Relaxed structures from a DFT study of Na on Si's site in ZrSiO4 (I41/amd)

They can include metastable forms and reference structures, such as a clean host or a free molecule. Learned potentials proposed many of the starting structures, and made any amorphous part.

A periodic cell (NaO64Si15Zr16, net moment 1 μB), relaxed in HSE06 with forces of up to 0.15 eV/Å left:
96
Lattice="6.6226 -6.6226 5.988 6.6226 6.6226 5.988 -6.6226 -6.6226 5.988" pbc="T T T"
O -1.235 -1.726 2.674
O 1.189 -1.616 2.682
Si -0.03 -1.641 3.761
Zr 3.292 1.599 3.889
O 3.282 -2.901 4.156
O 3.322 -0.482 4.182
O 0.004 -2.877 4.824
O -0.108 -0.465 4.884
Zr 0.001 -4.957 5.246
Si 3.26 -1.69 5.244
O 4.458 -5.039 5.603
O -2.122 -4.96 5.687
O 2.057 -4.953 5.692
O 4.58 1.644 5.731
O -4.581 -4.968 5.758
O 2.17 1.679 5.891
O 2.05 -1.675 6.328
O 4.46 -1.613 6.314
Zr 6.547 -1.661 6.607
Si 3.301 -4.974 6.731
Si -3.321 -4.99 6.781
O 6.306 -3.582 6.805
Zr -0.029 -1.651 6.77
Zr 6.601 4.905 6.753
Si 3.425 1.657 6.864
O -0.037 -6.159 7.141
O 6.404 -6.177 7.201
O -0.04 -3.731 7.176
O 6.624 0.452 7.159
O 6.632 2.861 7.181
O -3.313 -6.211 7.836
O 3.292 -6.174 7.834
O 3.348 -3.776 7.838
O -3.375 -3.768 7.857
O 3.392 0.437 7.913
O 3.421 2.88 7.907
Zr -3.327 -8.28 8.23
Zr 3.306 -8.289 8.24
Si -0.058 -4.956 8.229
Na 7.654 -3.968 8.193
Zr 3.299 -1.647 8.25
O 5.917 -5.755 8.326
Si 6.629 1.636 8.255
O -1.231 -8.204 8.587
O 1.219 -8.154 8.586
O 7.81 -1.738 8.635
O -1.228 -1.62 8.695
O 1.201 -1.637 8.69
O 5.357 -1.636 8.667
O -1.228 -4.957 9.334
O 1.186 -4.953 9.299
O 7.862 1.638 9.306
O 5.43 1.642 9.353
Si -0.005 -8.176 9.637
O 7.949 -5.194 9.716
Zr 3.164 -4.975 9.704
Si 6.587 -1.676 9.711
Zr 9.943 1.642 9.701
Si -0.008 -1.605 9.778
Zr 3.302 1.655 9.799
O 3.275 -2.886 10.144
O 9.889 -0.451 10.127
O 3.269 -9.487 10.178
O 3.314 -7.058 10.154
O 9.929 -2.884 10.169
O 3.269 -0.446 10.192
O 0.033 -9.428 10.614
O 6.573 -2.938 10.74
O -0.022 -6.999 10.755
O -0.007 -2.863 10.822
O 6.633 -0.47 10.802
O -0.003 -0.423 10.893
Si 3.289 -8.273 11.244
Zr -0.005 -4.95 11.249
Si 3.281 -1.677 11.236
Si 9.918 -1.661 11.223
Zr -0.066 -11.441 11.251
Zr 6.812 -5.011 11.318
O 4.557 -4.969 11.477
O 2.115 -4.968 11.631
O 2.073 -8.259 12.308
O 4.502 -8.312 12.33
O 2.078 -1.684 12.33
O 4.514 -1.674 12.279
O 8.704 -1.677 12.292
O 11.128 -1.649 12.309
Si 3.397 -4.967 12.651
Zr 6.605 -1.645 12.693
O 6.646 -6.171 13.196
O 6.65 -3.72 13.176
O 3.381 -6.18 13.742
O 3.373 -3.759 13.744
Zr 3.313 -8.267 14.225
Si 6.654 -4.935 14.255
O 5.413 -4.938 15.297
O 7.872 -4.943 15.314

A periodic cell (NaO64Si15Zr16, charge -1), relaxed in HSE06 with forces of up to 0.41 eV/Å left:
96
Lattice="6.6226 -6.6226 5.988 6.6226 6.6226 5.988 -6.6226 -6.6226 5.988" pbc="T T T"
O -1.179 -1.591 2.676
O 1.193 -1.598 2.68
Si 0.005 -1.646 3.8
Zr 3.191 1.667 3.813
O 3.29 -2.859 4.183
O 3.33 -0.448 4.172
O 0.004 -2.891 4.811
O -0.009 -0.461 4.873
Zr 0.006 -4.967 5.283
Si 3.305 -1.645 5.261
O -4.514 -4.9 5.622
O 4.537 -4.939 5.64
O 2.108 -4.961 5.693
O -2.094 -4.949 5.694
O 4.577 1.662 5.721
O 2.125 1.674 5.79
O 4.525 -1.655 6.322
O 2.09 -1.632 6.341
Si -3.338 -4.942 6.748
Zr 6.623 -1.793 6.718
Si 3.346 -4.942 6.753
Zr -0.002 -1.61 6.757
Si 3.365 1.663 6.798
O 6.621 -3.745 6.886
Zr 6.636 4.636 6.892
O 0.003 -6.143 7.151
O 0.013 -3.711 7.17
O 6.624 0.322 7.195
O 6.623 2.71 7.228
O -3.395 -6.195 7.777
O 3.417 -6.182 7.797
O -3.329 -3.733 7.821
O 3.317 -3.721 7.813
O 3.357 0.441 7.874
O 3.393 2.89 7.869
Na 6.551 -5.588 8.016
Zr -3.284 -8.26 8.249
Zr 3.301 -8.251 8.245
Si 0.003 -4.93 8.249
Zr 3.33 -1.664 8.261
Si 6.624 1.476 8.297
O -1.216 -8.178 8.601
O 1.234 -8.164 8.604
O -1.226 -1.678 8.667
O 5.394 -1.688 8.678
O 7.843 -1.692 8.663
O 1.217 -1.624 8.707
O -1.213 -4.932 9.315
O 1.217 -4.94 9.316
O 5.411 1.59 9.36
O 7.837 1.592 9.36
O 7.924 -5.001 9.516
O 5.31 -4.931 9.539
Si 0.007 -8.126 9.644
Si -0.021 -1.692 9.719
Si 6.624 -1.663 9.724
Zr 3.419 -4.948 9.814
Zr 3.315 1.662 9.76
Zr 9.936 1.658 9.76
O 3.336 -9.475 10.155
O 3.308 -7.066 10.162
O 9.959 -2.853 10.172
O 3.287 -2.847 10.166
O 3.259 -0.427 10.213
O 9.968 -0.434 10.188
O 0.018 -9.358 10.656
O -0.003 -6.992 10.774
O 6.645 -2.823 10.838
O 6.628 -0.43 10.797
O 0.029 -2.798 10.878
Zr -0.002 -11.308 11.111
Zr 6.624 -4.928 11.118
Si 3.319 -8.27 11.243
Zr -0.001 -5.022 11.198
Si 3.288 -1.664 11.261
Si 9.98 -1.655 11.254
O 2.051 -4.965 11.707
O 4.502 -4.942 11.793
O 0.123 -0.079 11.972
O 2.098 -8.276 12.303
O 4.53 -8.27 12.323
O 11.197 -1.717 12.338
O 4.52 -1.647 12.312
O 8.76 -1.632 12.32
O 2.092 -1.764 12.36
Zr 6.636 -1.634 12.682
Si 3.258 -4.961 12.791
O 6.649 -3.676 13.132
O 6.609 -6.182 13.188
O 3.266 -6.187 13.861
O 3.221 -3.739 13.866
Zr 3.283 -8.292 14.242
Si 6.619 -4.905 14.171
O 7.846 -4.893 15.249
O 5.38 -4.813 15.224
O 6.313 -6.879 16.592

A periodic cell (NaO64Si15Zr16, charge -2, net moment 1 μB), relaxed in HSE06:
96
Lattice="6.6226 -6.6226 5.988 6.6226 6.6226 5.988 -6.6226 -6.6226 5.988" pbc="T T T"
O -1.199 -1.623 2.661
O 1.201 -1.623 2.661
Si 0.001 -1.655 3.757
Zr 3.218 1.665 3.827
O 3.292 -2.863 4.166
O 3.326 -0.451 4.164
O 0.001 -2.889 4.8
O 0 -0.462 4.837
Si 3.308 -1.653 5.244
Zr 0.001 -4.974 5.259
O -4.503 -4.936 5.617
O 4.505 -4.934 5.617
O -2.092 -4.972 5.688
O 2.093 -4.973 5.688
O 4.569 1.653 5.707
O 2.124 1.658 5.825
O 4.521 -1.655 6.31
O 2.092 -1.644 6.314
O 6.62 -6.482 6.517
Si -3.334 -4.957 6.745
Si 3.335 -4.957 6.745
Zr 6.624 -1.801 6.69
Zr 0.001 -1.641 6.731
Si 3.374 1.653 6.805
Zr 6.624 4.776 6.764
O 6.624 -3.717 6.883
O 0 -6.166 7.145
O 0.001 -3.746 7.142
O 6.624 0.364 7.178
O 6.624 2.776 7.206
O -3.391 -6.192 7.791
O 3.394 -6.192 7.791
O -3.324 -3.738 7.804
O 3.325 -3.737 7.804
O 3.376 0.429 7.87
O 3.402 2.882 7.866
Zr -3.312 -8.26 8.236
Zr 3.313 -8.261 8.235
Na 6.622 -5.372 8.163
Si 0.001 -4.951 8.239
Zr 3.329 -1.677 8.239
Si 6.623 1.544 8.263
O -1.225 -8.203 8.601
O 1.227 -8.202 8.601
O -1.221 -1.72 8.628
O 1.223 -1.721 8.627
O 5.397 -1.696 8.666
O 7.85 -1.696 8.666
O -1.214 -4.955 9.303
O 1.216 -4.956 9.303
O 5.414 1.611 9.344
O 7.833 1.611 9.344
O 5.292 -4.909 9.593
O 7.955 -4.912 9.592
Si 0.001 -8.187 9.653
Si 0.001 -1.686 9.685
Si 6.624 -1.671 9.718
Zr 3.406 -4.957 9.815
Zr 3.314 1.656 9.753
Zr 9.933 1.656 9.755
O 3.333 -9.486 10.154
O 3.3 -7.073 10.152
O 3.285 -2.855 10.159
O 9.961 -2.856 10.158
O 3.283 -0.437 10.175
O 9.965 -0.437 10.175
O 0.004 -0.315 10.534
O 0.001 -9.427 10.651
O 0.001 -7.024 10.765
O 0.001 -2.843 10.823
O 6.625 -2.822 10.848
O 6.623 -0.434 10.786
Zr 0.001 -11.456 11.154
Si 3.317 -8.275 11.232
Zr 0 -5.018 11.207
Zr 6.624 -4.934 11.173
Si 3.292 -1.658 11.237
Si 9.955 -1.658 11.237
O 2.056 -4.97 11.695
O 4.501 -4.966 11.813
O 2.104 -8.277 12.298
O 4.532 -8.267 12.303
O 2.084 -1.721 12.312
O 11.163 -1.723 12.311
O 4.51 -1.644 12.305
O 8.737 -1.643 12.305
Zr 6.624 -1.644 12.689
Si 3.25 -4.97 12.792
O 6.623 -3.706 13.14
O 6.624 -6.201 13.181
O 3.248 -6.194 13.859
O 3.222 -3.741 13.854
Zr 3.295 -8.3 14.228
Si 6.624 -4.937 14.188
O 5.383 -4.889 15.237
O 7.865 -4.888 15.237

A periodic cell (NaO64Si15Zr16, charge -3), relaxed in HSE06:
96
Lattice="6.6226 -6.6226 5.988 6.6226 6.6226 5.988 -6.6226 -6.6226 5.988" pbc="T T T"
O -1.226 -1.622 2.677
O 1.226 -1.621 2.678
Si 0 -1.644 3.728
Zr 3.236 1.654 3.841
O 3.313 -2.872 4.175
O 3.339 -0.454 4.168
O 0 -2.881 4.792
O -0.002 -0.477 4.853
Zr 0 -4.968 5.24
Si 3.312 -1.657 5.24
O -4.492 -4.97 5.629
O 4.493 -4.967 5.63
O -2.087 -4.967 5.687
O 2.088 -4.968 5.687
O 4.558 1.655 5.705
O 2.118 1.66 5.861
O 2.096 -1.655 6.305
O 4.514 -1.632 6.313
Zr 6.623 -1.729 6.638
Zr 6.623 5.043 6.641
Zr 0 -1.659 6.711
O 6.621 -6.321 6.818
Si -3.324 -4.968 6.752
Si 3.324 -4.968 6.752
O 6.629 -3.61 6.813
Si 3.378 1.656 6.817
O 0 -6.175 7.133
O 0 -3.761 7.133
O 6.623 0.438 7.175
O 6.623 2.873 7.176
O -3.344 -6.194 7.803
O 3.346 -6.194 7.803
O -3.349 -3.743 7.804
O 3.346 -3.742 7.804
O 3.393 0.428 7.874
O 3.395 2.882 7.876
Zr -3.332 -8.258 8.234
Zr 3.332 -8.258 8.234
Si 0 -4.968 8.234
Na 6.62 -4.959 8.234
Zr 3.332 -1.677 8.234
Si 6.623 1.656 8.234
O -1.227 -8.196 8.592
O 1.228 -8.196 8.593
O -1.227 -1.739 8.594
O 1.227 -1.739 8.594
O 5.397 -1.692 8.664
O 7.849 -1.69 8.664
O -1.218 -4.968 9.292
O 1.217 -4.968 9.292
O 5.416 1.654 9.335
O 7.83 1.654 9.335
Si 0 -8.212 9.65
O 5.266 -4.971 9.653
O 7.978 -4.981 9.652
Si 0 -1.722 9.652
Si 6.623 -1.67 9.715
Zr 3.386 -4.968 9.829
Zr 3.313 1.655 9.757
Zr 9.933 1.655 9.758
O 3.31 -9.495 10.163
O 3.287 -7.077 10.156
O 3.286 -2.859 10.155
O 9.957 -2.859 10.155
O 3.311 -0.441 10.162
O 9.936 -0.441 10.163
O -0.002 -9.472 10.605
O 0.002 -0.463 10.608
O 0 -7.032 10.762
O 0 -2.902 10.764
O 6.625 -2.84 10.836
O 6.622 -0.434 10.781
Zr 0.001 -11.59 11.237
Si 3.311 -8.279 11.228
Zr 0 -4.967 11.228
Zr 6.622 -4.971 11.219
Si 3.311 -1.657 11.228
Si 9.934 -1.657 11.228
O 2.065 -4.968 11.693
O 4.505 -4.967 11.85
O 2.109 -8.252 12.3
O 4.527 -8.279 12.294
O 2.109 -1.68 12.301
O 4.527 -1.659 12.292
O 8.719 -1.658 12.293
O 11.137 -1.682 12.3
Zr 6.623 -1.655 12.699
Si 3.245 -4.968 12.805
O 6.624 -6.212 13.18
O 6.623 -3.724 13.181
O 3.228 -6.195 13.863
O 3.228 -3.74 13.863
Zr 3.291 -8.3 14.222
Si 6.623 -4.968 14.222
O 5.379 -4.968 15.263
O 7.867 -4.967 15.264

A periodic cell (NaO64Si15Zr16, charge -2, net moment 1 μB), relaxed in HSE06 with forces of up to 0.14 eV/Å left:
96
Lattice="6.6226 -6.6226 5.988 6.6226 6.6226 5.988 -6.6226 -6.6226 5.988" pbc="T T T"
O -1.201 -1.621 2.66
O 1.202 -1.621 2.66
Si 0 -1.65 3.753
Zr 3.223 1.669 3.832
O 3.295 -2.86 4.169
O 3.323 -0.447 4.167
O 0 -2.884 4.8
O -0.001 -0.461 4.84
Si 3.307 -1.649 5.246
Zr 0.001 -4.968 5.261
O -4.504 -4.933 5.619
O 4.506 -4.934 5.621
O -2.093 -4.964 5.69
O 2.094 -4.964 5.69
O 4.568 1.659 5.711
O 2.124 1.667 5.831
O 2.092 -1.643 6.319
O 4.519 -1.648 6.311
O 6.627 -6.454 6.567
Si -3.335 -4.953 6.747
Si 3.335 -4.953 6.748
Zr 6.623 -1.779 6.686
Zr 0.001 -1.636 6.733
Zr 6.623 4.789 6.74
Si 3.374 1.659 6.809
O 6.624 -3.694 6.867
O 0 -6.16 7.142
O 0.001 -3.738 7.148
O 6.623 0.381 7.176
O 6.623 2.793 7.21
O -3.389 -6.189 7.793
O 3.391 -6.188 7.794
O -3.328 -3.734 7.807
O 3.328 -3.733 7.807
O 3.378 0.434 7.872
O 3.401 2.887 7.872
Zr -3.316 -8.254 8.237
Zr 3.317 -8.254 8.236
Na 6.619 -5.3 8.169
Si 0 -4.949 8.24
Zr 3.328 -1.671 8.243
Si 6.623 1.56 8.264
O -1.226 -8.192 8.601
O 1.228 -8.192 8.601
O -1.221 -1.7 8.635
O 1.222 -1.7 8.635
O 5.398 -1.691 8.666
O 7.848 -1.69 8.665
O -1.215 -4.96 9.303
O 1.215 -4.96 9.303
O 5.414 1.619 9.347
O 7.832 1.619 9.347
O 5.287 -4.913 9.606
O 7.958 -4.918 9.604
Si 0 -8.183 9.651
Si 0 -1.68 9.695
Si 6.623 -1.666 9.719
Zr 3.399 -4.953 9.821
Zr 3.315 1.659 9.756
Zr 9.931 1.659 9.758
O 3.329 -9.482 10.157
O 3.302 -7.07 10.155
O 9.959 -2.85 10.159
O 3.286 -2.85 10.159
O 3.291 -0.432 10.177
O 9.956 -0.432 10.177
O 0.001 -9.43 10.638
O -0.001 -0.349 10.604
O 0 -7.027 10.772
O 0.001 -2.861 10.812
O 6.624 -2.82 10.848
O 6.623 -0.429 10.787
Zr 0.001 -11.455 11.155
Si 3.317 -8.272 11.234
Zr 0 -5.013 11.207
Zr 6.623 -4.934 11.185
Si 3.294 -1.653 11.237
Si 9.952 -1.653 11.237
O 2.055 -4.963 11.698
O 4.5 -4.957 11.82
O 2.104 -8.27 12.299
O 4.531 -8.266 12.307
O 2.083 -1.714 12.308
O 11.164 -1.713 12.308
O 4.51 -1.643 12.306
O 8.736 -1.642 12.306
Zr 6.624 -1.638 12.69
Si 3.249 -4.964 12.797
O 6.623 -6.194 13.174
O 6.623 -3.698 13.153
O 3.245 -6.189 13.861
O 3.222 -3.737 13.86
Zr 3.295 -8.294 14.232
Si 6.623 -4.937 14.19
O 5.385 -4.904 15.243
O 7.861 -4.904 15.243

A periodic cell (NaO64Si15Zr16, charge +3), relaxed in DD-RSH-CAM with forces of up to 0.16 eV/Å left:
96
Lattice="6.6226 -6.6226 5.988 6.6226 6.6226 5.988 -6.6226 -6.6226 5.988" pbc="T T T"
O -1.203 -1.631 2.588
O 1.173 -1.569 2.615
Zr 3.674 1.547 3.583
Si -0.031 -1.613 3.713
O 3.278 -2.907 4.134
O 3.423 -0.504 4.098
O 1.788 1.472 4.562
O -0.013 -2.845 4.766
O -0.11 -0.419 4.802
Zr -0.01 -4.957 5.202
Si 3.31 -1.688 5.2
O 4.508 -5.062 5.594
O -2.147 -4.962 5.635
O 2.097 -4.999 5.628
O 4.481 1.595 5.589
O -4.615 -5.042 5.664
O 1.96 1.96 5.879
O 4.506 -1.695 6.292
O 2.085 -1.619 6.263
Si -3.369 -5.012 6.678
Si 3.323 -5 6.691
Zr -0.014 -1.668 6.703
Zr 6.567 -1.6 6.727
Zr 6.604 4.761 6.726
Si 3.388 1.657 6.759
O 0.048 -6.176 7.111
O 6.407 -4.097 7.134
O 0.059 -3.75 7.108
O 6.596 0.414 7.128
O 6.6 2.788 7.128
O -3.313 -6.204 7.784
O 3.351 -6.191 7.789
O -3.416 -3.836 7.811
O 3.31 -3.78 7.755
O 3.298 0.429 7.774
O 3.37 2.851 7.816
O 6.123 -5.203 8.007
Zr -3.307 -8.348 8.201
Zr 3.296 -8.287 8.212
Si 0.154 -4.965 8.151
Zr 3.277 -1.681 8.211
Si 6.595 1.596 8.233
O -1.206 -8.288 8.626
O 1.2 -8.305 8.638
O 7.771 -1.719 8.623
O 5.382 -1.646 8.618
O -1.213 -1.652 8.666
O 1.188 -1.62 8.655
Na 7.757 -3.897 8.793
O 5.531 -4.811 9.199
O -1.024 -4.962 9.262
O 1.306 -4.987 9.266
O 5.389 1.623 9.291
O 7.805 1.616 9.287
Zr 3.313 -4.982 9.644
Si -0.008 -8.291 9.71
Si 6.56 -1.637 9.723
Zr 3.3 1.633 9.723
Zr 9.889 1.607 9.725
Si -0.006 -1.64 9.751
O 3.283 -9.511 10.138
O 3.319 -7.086 10.134
O 3.301 -2.889 10.112
O 9.938 -2.941 10.094
O 3.284 -0.463 10.133
O 9.902 -0.514 10.11
O -0.023 -9.485 10.828
O -0.012 -7.075 10.782
O 0.005 -2.901 10.784
O 6.619 -2.896 10.753
O 6.586 -0.447 10.795
O -0.017 -0.466 10.912
Zr -0.062 -11.562 11.086
Si 3.284 -8.301 11.214
Zr 0.077 -5.008 11.198
Si 3.291 -1.683 11.2
Si 9.924 -1.731 11.189
Zr 6.452 -4.975 11.358
O 2.065 -4.996 11.632
O 4.443 -4.976 11.579
O 2.068 -8.311 12.295
O 4.49 -8.317 12.31
O 2.078 -1.699 12.284
O 4.502 -1.687 12.279
O 8.722 -1.701 12.281
O 11.145 -1.72 12.26
Si 3.261 -4.991 12.704
Zr 6.615 -1.646 12.701
O 6.57 -6.173 13.137
O 6.482 -3.751 13.15
O 3.297 -6.2 13.769
O 3.28 -3.794 13.777
Zr 3.334 -8.261 14.202
Si 6.58 -4.962 14.206
O 5.381 -4.991 15.278
O 7.802 -4.944 15.254

A periodic cell (NaO64Si15Zr16, charge +2, net moment 1 μB), relaxed in DD-RSH-CAM with forces of up to 0.32 eV/Å left:
96
Lattice="6.6226 -6.6226 5.988 6.6226 6.6226 5.988 -6.6226 -6.6226 5.988" pbc="T T T"
O -1.22 -1.655 2.674
O 1.179 -1.669 2.711
Si -0.036 -1.676 3.788
Zr 3.514 1.6 3.769
O 3.287 -2.869 4.159
O 3.261 -0.443 4.165
O -0.032 -2.894 4.842
O -0.091 -0.475 4.903
Zr 0.003 -4.977 5.228
Si 3.241 -1.66 5.237
O 4.492 -5.037 5.644
O 2.11 1.641 5.602
O -2.096 -4.991 5.656
O 2.093 -4.969 5.699
O -4.537 -4.929 5.741
O 4.527 1.644 5.68
O 2.043 -1.674 6.324
O 4.445 -1.598 6.298
Zr 6.52 -1.66 6.619
Si -3.276 -4.996 6.743
Si 3.291 1.652 6.737
Si 3.327 -4.973 6.751
Zr -0.029 -1.678 6.788
Zr 6.6 4.862 6.759
O 6.369 -3.61 6.852
O -0.013 -6.155 7.14
O 6.616 0.456 7.149
O -0.024 -3.742 7.18
O 6.62 2.846 7.183
O 6.837 -6.154 7.409
O 3.265 0.454 7.815
O 3.287 2.864 7.799
O -3.305 -6.177 7.852
O 3.363 -6.157 7.867
O -3.258 -3.799 7.86
O 3.332 -3.779 7.854
Na 7.896 -3.756 8.125
Zr -3.336 -8.301 8.225
Zr 3.293 -8.292 8.23
Si -0.009 -4.96 8.211
Zr 3.288 -1.64 8.245
Si 6.617 1.623 8.255
O -1.233 -8.184 8.591
O 1.2 -8.166 8.589
O 6.412 -5.808 8.556
O 7.808 -1.691 8.657
O -1.216 -1.613 8.713
O 1.186 -1.624 8.706
O 5.363 -1.642 8.655
O 7.35 -5.329 9.339
O -1.174 -4.971 9.334
O 1.177 -4.961 9.312
O 5.404 1.635 9.317
O 7.831 1.629 9.322
Si -0.015 -8.168 9.644
Zr 3.118 -4.967 9.717
Si 6.577 -1.692 9.714
Zr 3.296 1.653 9.748
Si -0.007 -1.594 9.806
Zr 9.928 1.647 9.75
O 3.301 -9.48 10.143
O 9.903 -2.908 10.148
O 9.915 -0.471 10.136
O 3.289 -7.056 10.174
O 3.27 -2.883 10.157
O 3.271 -0.448 10.165
O -0.005 -9.403 10.639
O 6.588 -2.984 10.718
O -0.028 -7 10.763
O -0.013 -2.863 10.834
O 6.605 -0.504 10.816
O -0.01 -0.427 10.944
Zr -0.051 -11.392 11.247
Si 3.288 -8.284 11.239
Si 3.28 -1.665 11.23
Si 9.914 -1.683 11.218
Zr 0.006 -4.963 11.291
O 4.524 -4.969 11.543
Zr 6.637 -5.003 11.466
O 2.097 -4.959 11.654
O 2.082 -8.312 12.316
O 4.495 -8.288 12.333
O 2.085 -1.671 12.334
O 4.504 -1.675 12.281
O 8.703 -1.672 12.284
O 11.121 -1.675 12.309
Si 3.343 -4.958 12.693
Zr 6.602 -1.622 12.698
O 6.62 -6.146 13.229
O 6.63 -3.746 13.191
O 3.352 -6.164 13.77
O 3.344 -3.759 13.772
Zr 3.34 -8.212 14.224
Si 6.625 -4.93 14.307
O 5.393 -4.923 15.328
O 7.84 -4.923 15.346

A periodic cell (NaO64Si15Zr16, charge +1), relaxed in DD-RSH-CAM with forces of up to 0.18 eV/Å left:
96
Lattice="6.6226 -6.6226 5.988 6.6226 6.6226 5.988 -6.6226 -6.6226 5.988" pbc="T T T"
O 1.193 -1.682 2.727
O -1.225 -1.646 2.676
Si -0.037 -1.648 3.783
Zr 3.416 1.578 3.767
O 3.294 -2.885 4.164
O 3.286 -0.468 4.163
O -0.033 -2.882 4.835
O -0.116 -0.486 4.927
Zr 0.001 -4.966 5.224
Si 3.245 -1.675 5.238
O 4.476 -5.053 5.642
O -2.099 -4.98 5.662
O 2.084 -4.968 5.699
O -4.527 -4.916 5.72
O 2.121 1.643 5.652
O 4.519 1.642 5.675
O 2.042 -1.677 6.32
O 4.441 -1.592 6.305
Zr 6.524 -1.647 6.606
Si -3.286 -4.996 6.744
Si 3.316 -4.975 6.751
O 6.315 -3.573 6.84
Zr -0.038 -1.672 6.785
Si 3.313 1.654 6.758
Zr 6.617 4.958 6.785
O -0.026 -6.158 7.141
O 6.609 0.479 7.148
O -0.04 -3.744 7.178
O 6.616 2.877 7.185
O 6.877 -6.161 7.343
O -3.288 -6.193 7.832
O 3.284 0.455 7.831
O 3.308 2.869 7.814
O 3.336 -6.156 7.868
O -3.319 -3.802 7.86
O 3.321 -3.778 7.85
Na 7.79 -3.836 8.141
Zr -3.333 -8.306 8.223
Zr 3.302 -8.287 8.23
Si -0.047 -4.962 8.217
Zr 3.287 -1.638 8.244
Si 6.617 1.654 8.25
O -1.228 -8.202 8.589
O 1.204 -8.165 8.587
O 6.517 -5.766 8.607
O 7.799 -1.711 8.645
O -1.224 -1.613 8.711
O 1.183 -1.623 8.701
O 5.355 -1.625 8.661
O -1.223 -4.967 9.325
O 1.152 -4.953 9.313
O 5.408 1.648 9.322
O 7.836 1.64 9.315
O 7.62 -5.386 9.455
Si -0.011 -8.177 9.645
Zr 3.11 -4.969 9.716
Si 6.573 -1.687 9.711
Zr 9.938 1.64 9.738
Si -0.012 -1.594 9.801
Zr 3.289 1.659 9.755
O 3.3 -9.474 10.143
O 9.901 -0.475 10.129
O 3.286 -7.055 10.174
O 3.27 -2.882 10.151
O 9.901 -2.908 10.153
O 3.269 -0.449 10.172
O 0.012 -9.412 10.639
O 6.578 -2.972 10.716
O -0.033 -6.997 10.754
O -0.015 -2.85 10.832
O 6.617 -0.496 10.81
O -0.005 -0.417 10.927
Si 3.283 -8.282 11.239
Si 3.284 -1.67 11.23
Si 9.917 -1.683 11.218
Zr -0.051 -11.426 11.302
Zr -0.019 -4.935 11.287
Zr 6.672 -5.025 11.4
O 4.526 -4.973 11.527
O 2.096 -4.957 11.648
O 2.074 -8.301 12.31
O 4.483 -8.304 12.338
O 2.097 -1.683 12.336
O 4.512 -1.681 12.274
O 8.705 -1.676 12.284
O 11.119 -1.655 12.31
Si 3.351 -4.965 12.681
Zr 6.604 -1.64 12.693
O 6.624 -6.149 13.215
O 6.638 -3.75 13.177
O 3.349 -6.174 13.76
O 3.356 -3.768 13.765
Zr 3.32 -8.237 14.225
Si 6.628 -4.932 14.296
O 5.397 -4.935 15.326
O 7.846 -4.932 15.336

A periodic cell (NaO64Si15Zr16, net moment 1 μB), relaxed in DD-RSH-CAM with forces of up to 0.22 eV/Å left:
96
Lattice="6.6226 -6.6226 5.988 6.6226 6.6226 5.988 -6.6226 -6.6226 5.988" pbc="T T T"
O -1.23 -1.711 2.677
O 1.181 -1.621 2.681
Si -0.029 -1.636 3.76
Zr 3.284 1.601 3.892
O 3.281 -2.889 4.155
O 3.316 -0.484 4.186
O 0.002 -2.865 4.824
O -0.096 -0.464 4.88
Zr 0.001 -4.954 5.243
Si 3.26 -1.689 5.244
O 4.45 -5.023 5.608
O -4.565 -4.966 5.742
O -2.125 -4.959 5.689
O 2.065 -4.957 5.696
O 4.568 1.644 5.734
O 2.183 1.67 5.905
O 2.062 -1.674 6.331
O 4.453 -1.62 6.313
Zr 6.547 -1.663 6.606
Si 3.302 -4.972 6.736
Zr 6.601 4.898 6.744
Si -3.321 -4.989 6.777
O 6.337 -3.582 6.791
Zr -0.03 -1.656 6.76
Si 3.428 1.656 6.876
O -0.04 -6.15 7.139
O 6.44 -6.182 7.153
O -0.043 -3.739 7.174
O 6.62 0.454 7.162
O 6.627 2.854 7.183
O -3.323 -6.202 7.832
O 3.307 -6.162 7.842
O -3.382 -3.773 7.85
O 3.337 -3.784 7.845
O 3.398 0.439 7.918
O 3.421 2.875 7.913
Zr -3.331 -8.276 8.226
Zr 3.311 -8.283 8.242
Si -0.065 -4.956 8.227
Na 7.659 -3.963 8.195
O 5.971 -5.766 8.278
Zr 3.305 -1.651 8.261
Si 6.631 1.635 8.253
O -1.226 -8.197 8.581
O 1.21 -8.155 8.582
O 7.803 -1.744 8.645
O -1.22 -1.633 8.687
O 1.193 -1.647 8.683
O 5.365 -1.649 8.673
O -1.227 -4.959 9.333
O 1.164 -4.957 9.3
O 7.855 1.641 9.306
O 5.442 1.644 9.354
Si -0.008 -8.176 9.631
O 7.947 -5.164 9.731
Zr 3.128 -4.973 9.717
Si 6.586 -1.676 9.717
Zr 9.94 1.645 9.704
Si -0.009 -1.619 9.769
Zr 3.312 1.653 9.803
O 9.898 -0.458 10.13
O 3.273 -9.478 10.178
O 3.303 -7.061 10.155
O 3.268 -2.884 10.15
O 9.934 -2.877 10.173
O 3.269 -0.454 10.192
O 0.021 -9.417 10.608
O -0.025 -7.01 10.753
O -0.01 -2.866 10.819
O 6.573 -2.926 10.755
O 6.632 -0.474 10.802
O -0.004 -0.443 10.876
Zr -0.067 -11.441 11.243
Si 3.289 -8.269 11.242
Si 3.281 -1.677 11.236
Si 9.919 -1.659 11.225
Zr -0.008 -4.959 11.259
Zr 6.823 -5.005 11.333
O 4.541 -4.97 11.486
O 2.113 -4.968 11.637
O 2.08 -8.258 12.306
O 4.492 -8.301 12.328
O 2.083 -1.685 12.325
O 4.503 -1.674 12.281
O 8.713 -1.672 12.294
O 11.122 -1.653 12.31
Si 3.388 -4.966 12.657
Zr 6.603 -1.643 12.688
O 6.647 -6.166 13.202
O 6.652 -3.731 13.182
O 3.374 -6.172 13.746
O 3.368 -3.765 13.747
Zr 3.31 -8.264 14.225
Si 6.653 -4.938 14.26
O 5.417 -4.943 15.297
O 7.866 -4.944 15.318
